Calculated properties

We ran PBEsol+D3(BJ) on Sr4Mg2BiP3 (space group Cm) (remark: doubtful: it includes the strain energy of another functional's geometry) and found that its alloy formation enthalpy from the Cmc21 parent compounds Sr2MgBi2 and Sr2MgP2 is 18.67 meV per atom.
We ran hybrid DFT (HSE06) on a Ge-on-Nb substitution (Ge_Nb) in Nb2AlC MAX phase (space group P63/mmc) (1-in-16 replacement) and found that its substitutional energy is 4.68 eV.
When a (110) slab of Cr3Si4 (space group I4/mmm) (film thickness 10.7 Å) is calculated with mBEEF, the E_vac − E_F is 4.46 eV.
When a neutral Al-on-Hf antisite defect (Al_Hf) in Hf2AlN MAX phase (32-atom supercell) is calculated with OFR2, the electronic DOS in a window of about ±0.4 eV centered on the Fermi energy is 0.334 states/eV per atom.
We ran SCAN+rVV10 on a two-dimensional structure of CaPS3 (space group R-3) (number of layers: 1) (remark: doubtful: it includes the strain energy of another functional's geometry) and found that its formation energy is -1.21 eV per atom.
When Ca2ZnNBi (space group P4/mmm) is calculated with PET-OMAD-S (machine-learned potential), the polycrystalline shear modulus in the Voigt-Reuss-Hill approximation is 51.80 GPa, the Hill-averaged Young's modulus is 123.2 GPa, the elastic constant C11 is 134.6 GPa, the elastic constant C12 is 23.32 GPa, the elastic constant C13 is 32.58 GPa and the elastic constant C33 is 149.8 GPa.
When a two-dimensional structure of CuBr2 (copper dibromide) (space group C2/m) (3-layer stack) is calculated with DFT-LDA, the electronic DOS in a window of about ±0.2 eV centered on the Fermi energy is 0.698 states/eV per atom.
When a S-on-Se substitution (S_Se) (site 1 of 8) in a sheet of Hf3Ti2Se8Te2 (1-in-16 replacement) is calculated with DFT (r2SCAN), the E_vac − E_F is 5.24 eV.
We ran hybrid DFT (HSE06) on a (11-20) slab of Mg2CdZnTe4 (space group R3m) (film thickness 11.2 Å) and found that its calculated bandgap energy is 2.70 eV.
When CoSbS (cobalt sulfoantimonide) (space group P21/c) is calculated with hybrid DFT (HSE06) (remark: doubtful), the calculated bandgap energy is 0.62 eV. As measured, CoSbS (Pbca) has a band gap of 0.62 eV (single crystal, 10 K, absorption edge in optical conductivity).
We ran AM05 on Ta3Ru4Al (space group P4/mmm) and found that its electronic DOS in a window of about ±0.4 eV centered on the Fermi energy is 0.590 states/eV per atom.
When NpRh2Ge2 (space group I4/mmm) is calculated with DFT (PBEsol), the electronic DOS in a window of about ±0.2 eV centered on the Fermi energy is 1.828 states/eV per atom, the spin polarisation of the electronic states near the Fermi level is 75.10 % and the maximum site-projected spin moment is 3.631 Bohr magnetons.
We ran PBEsol+DMFT on Ta2CrS5Se (space group Cm) and found that its largest persistent d-electron local moment in the paramagnet is 1.773 Bohr magnetons and its largest equal-time local magnetic moment of any d shell is 2.490 Bohr magnetons.
When Ti4Au4AlTl3 (space group P-43m) is calculated with hybrid DFT (HSE06), the formation energy is -0.15 eV per atom.
We ran DFT (r2SCAN) on a neutral vacancy on the Mg sublattice (V_Mg) in MgCu2O4 (space group Imma) (28-atom supercell, elemental reference states) and found that its defect formation energy is 8.17 eV.
When Ca4BiAsO (space group Cmcm) is calculated with EV93, the hole effective mass (harmonic mean over directions) is 0.260 m₀.
We ran hybrid DFT (HSE06) on a (010) slab of Cr2Ag2SbS6 (space group C2/m) (film thickness 5.4 Å) and found that its calculated bandgap energy is 0.83 eV.
When a Zr-on-Ca substitution (Zr_Ca) in CaWO4 (calcium wolframate) (space group C2/c) (1-in-4 replacement) is calculated with DFT (PBEsol) (remark: doubtful: it relaxed to a cell whose proportions differ from the given one's by over 8%), the total magnetization of the cell is 1.109 Bohr magnetons and the maximum site-projected spin moment is 0.404 Bohr magnetons.
We ran DFT (r2SCAN) on a neutral Ta-on-Al antisite (next to 6 Al and 6 Ta) in ZrTa3Al2C2 (space group P3m1) (32-atom cell) (remark: doubtful: the average over energy may be far from the value at the Fermi level itself, and can even change the other way) and found that its electronic DOS in a window of about ±0.4 eV centered on the Fermi energy is 0.331 states/eV per atom.
We ran DFT (r2SCAN) on Ti3CrN4 (space group R-3m) and found that its formation energy is -1.66 eV per atom.
We ran rVV10 on Hf3TaS7Se (space group P3m1) (remark: doubtful) and found that its electronic DOS in a window of about ±0.4 eV centered on the Fermi energy is 0.241 states/eV per atom.
We ran r2SCAN+SOC on a (100) slab of TaPt5 (space group C2/m) (film thickness 12.6 Å) and found that its electronic DOS in a window of about ±0.2 eV centered on the Fermi energy is 0.759 states/eV per atom.
When Pt3Ni4 (space group R-3m) is calculated with DFT (PBEsol), the elastic constant C13 is 156.1 GPa, the elastic constant C33 is 377.1 GPa, the elastic constant C44 is 51.73 GPa, the maximum site-projected spin moment is 0.705 Bohr magnetons, the Poisson's ratio (Voigt–Reuss–Hill average) is 0.347 and the longitudinal acoustic velocity (polycrystalline average) is 4.855 km/s.
We ran PBEsol+D3(BJ) on Bi substituting for S (site 1 of 6) in MgCd2S3 (space group P3m1) (1 in 18) and found that its total magnetization of the cell is 1 Bohr magnetons and its maximum site-projected spin moment is 0.238 Bohr magnetons.